Calculated properties

At the HSE06 level, YCu$_{4}$Zn$_{2}$ [I4/mmm] (+0.75% equibiaxial strain in (001)) (remark: without LO-TO splitting) shows a top optical phonon of 257 cm⁻¹.
At the r2SCAN level, InGa$_{3}$P$_{3}$Sb [P3m1] (under 2 GPa pressure) shows a theoretical band gap of 0.00 eV.
At the HSE06 level, BaNaMg2In2 [P-3m1] (remark: without LO-TO splitting) shows a top optical phonon of 212 cm⁻¹.
According to PBEsol, In$_{2}$AlAs$_{3}$ [Cm] (at the lattice parameters of In$_{2}$AlSb$_{3}$) has a mean distance to the nearest neighbour of 2.615 Å and a mean distance from the As site to its first shell of neighbours of 3.141 Å.
According to HSEsol+SOC, Ba$_{2}$SrCa$_{7}$Cd$_{2}$ [I4mm] has a volume of 41.3 Å³ per atom.
According to r2SCAN, SrCaNI [P-3m1] (remark: without LO-TO splitting) has a top optical phonon of 442 cm⁻¹.
According to HSE06, Rb3YI6 [R-3] has an elastic constant C33 of 10.87 GPa, an elastic constant C44 of 3.73 GPa, a Poisson's ratio (Hill average) of 0.333, a longitudinal speed of sound in a polycrystal of 1.952 km/s, a transverse speed of sound in a polycrystal of 0.977 km/s and an elastic Debye temperature of 87.16 K.
According to PET-MAD-S 1.6 (machine-learned potential), Ca$_{3}$BN$_{3}$ [P4/mmm] has a mean lattice thermal conductivity at 300 K of 10.39 W/(m K), a lattice thermal conductivity across the c axis at 300 K of 12.94 W/(m K), a lattice thermal conductivity along the c axis at 300 K of 5.302 W/(m K) and a mean lattice thermal conductivity at 300 K with a single isotope of each element of 10.68 W/(m K).
According to r2SCAN, K2HfH6 [P-62m] has an energy of formation of -0.43 eV per atom.
According to TASK, Ga$_{2}$NP [R3m] (+2% [1-100] uniaxial strain) has a theoretical band gap of 0.00 eV.
At the r2SCAN level, Sc$_{2}$InAlN$_{4}$ [R-3m] (remark: doubtful: it includes the strain energy of another functional's geometry) shows an energy of formation of -1.36 eV per atom.
According to PBEsol, CsSrAlI$_{6}$ [P312] has a mean electron mass of 0.64 electron masses.
At the PBEsol level, Ag$_{5}$Sn [P-62m] (-2% equibiaxial strain in (0001)) (remark: without LO-TO splitting) shows a top optical phonon of 165 cm⁻¹.
According to TM, Co$_{3}$Si [P6$_{3}$/mmc] (+1% equibiaxial strain in (10-10)) has a volume of 10.3 Å³ per atom.
According to HSE06, CdGe$_{3}$C$_{2}$ [P3m1] (under 5 GPa pressure) (remark: without LO-TO splitting) has a top optical phonon of 841 cm⁻¹.
According to PBEsol, LiAgS [F-43m] has a density of 4.751 g/cm³, a mean distance to the nearest neighbour of 2.555 Å, a lattice constant a of 5.899 Å and a mean distance from the S site to its 4 nearest neighbours of 2.555 Å.
At the PET-MAD-S 1.6+D3(BJ) (machine-learned potential) level, Sc$_{2}$InN$_{3}$ [P-3m1] (under 8 GPa pressure) shows a mean lattice thermal conductivity at 300 K of 22.38 W/(m K), a lattice thermal conductivity across the c axis at 300 K of 24.02 W/(m K), a lattice thermal conductivity along the c axis at 300 K of 19.10 W/(m K) and a mean lattice thermal conductivity at 300 K with a single isotope of each element of 22.41 W/(m K).
According to HSE06, CaZn$_{3}$O$_{4}$ [R-3m] has a theoretical smallest direct gap of 3.373 eV.
According to HSE06, YCoAl5 [P4/mmm] (+2% uniaxial strain along [100]) has a lowest optical phonon at the zone centre (negative if imaginary) of 152.7 cm⁻¹.
At the PBEsol+SOC level, CaFe$_{2}$Si$_{2}$ [I4/mmm] (-1% [100] uniaxial strain) shows a net moment of 0.57 μB per atom.
At the MACE-MPA-0+D3(BJ) (machine-learned potential) level, ordered GaTe$_{0.5}$S$_{0.5}$ [P6$_{3}$mc] (+0.8% equibiaxial strain in (0001)) shows an energy relative to the unstrained cell of 0.723 meV/atom and a mean in-plane stress, positive in tension of 0.559 GPa.
At the HSE06 level, Cd$_{2}$Pb$_{3}$S$_{3}$Se$_{2}$ [Imm2] shows a mean electron mass of 0.70 electron masses.
According to r2SCAN+D3(BJ)-ATM, ordered Mg$_{0.2}$Cd$_{0.8}$Se [R3m] (+1.2% equibiaxial strain in (0001)) has a volume of 28.3 Å³ per atom.
At the HSE12 level, MgNbZn$_{2}$ [Fm-3m] shows a lowest optical phonon at the zone centre (negative if imaginary) of 148.6 cm⁻¹.
At the PET-OMAD-S (machine-learned potential) level, CdGaBiTe [R3m] shows a bulk modulus of 40 GPa.
At the r2SCAN level, rhombohedral BaTiO$_{3}$ (-0.8% [1-100] uniaxial strain) shows a volume of 13.0 Å³ per atom. Experimentally, unstrained BaTiO3 (R3m) has a volume of 12.85 Å³/atom (diffraction).
At the HSEsol level, GePb$_{2}$SiC$_{3}$Sn [P1] shows a hole mass (harmonic mean over directions) of 0.241 m_e and an energy of mixing from GeSi3C3Sn and GePb3C3Sn in the Cm structure of -4.829 meV/atom.
At the r2SCAN level, Hf$_{2}$Sn$_{2}$O [P-3m1] shows a density of states within about 0.2 eV of the Fermi level of 0.464 states/eV per atom.
At the HSE06 level, NbRh$_{3}$ [Pm-3m] shows a density of states within about 0.2 eV of the Fermi level of 0.359 states/eV per atom and a mean Fermi velocity of 6.914 10⁵ m/s.
According to PET-OMAD-S (machine-learned potential), Hf2NbSi [P4/mmm] has an energy of formation of -0.38 eV per atom.
According to SG4, alpha-BeO (-1% [1-100] uniaxial strain) has a lowest optical phonon at the zone centre (negative if imaginary) of 320.0 cm⁻¹, a mean electronic relative permittivity of 3.139 and a long-wavelength refractive index (mean over directions) of 1.772. When unstrained BeO (P63mc) is measured, the refractive index is 1.73. When unstrained BeO (wurtzite, P63mc) is measured, the electronic permittivity is 2.95.
At the PBEsol level, Cs$_{3}$Ag$_{3}$P$_{2}$ [R-3m] shows a volume of 30.2 Å³ per atom.